1. BiSbSe2Te (R3m): rVV10 (remark: without LO-TO splitting) top zone-centre optical mode 169 cm⁻¹; vs lab value: highest zone-centre phonon = 186.6 cm⁻¹ (5 K, polarised Raman scattering)
2. ordered Sc₀.₆In₀.₄N (R3̄m): PBEsol a-axis lattice constant 3.222 Å, lattice parameter c 39.18 Å
3. YbNaS₂(112̄0) (R3̄m), 7.7 Å film: r2SCAN surface energy per unit area 0.93 J/m^2
4. As4P3I3, sheet: HSE06@PBE (remark: doubtful) CBM depth below vacuum 5.02 eV
5. ilmenite-type sodium bismuthate, Hg_Na center, 1 in 6: PBE a-axis lattice constant 5.731 Å, lattice parameter c 16.15 Å, mean distance between the dopant and its 6 nearest neighbours 2.457 Å, atomic volume change ΔΩ/Ω0 1.239 %
6. tungsten trisulfide (WS₃) (P4/ncc), free-standing 2D crystal, 1 layer: rev-vdW-DF2 ionization potential 5.92 eV
7. ScAlN2 (P3m1), (11-20) surface, 5.0 Å film: LDA (remark: doubtful: it includes the strain energy of another functional's geometry) surface energy per unit area 1.88 J/m^2
8. Hg₅CdS₆ (P31m): PET-OMat-S+D3(BJ) (machine-learned potential) formation energy per atom -0.27 eV atom⁻¹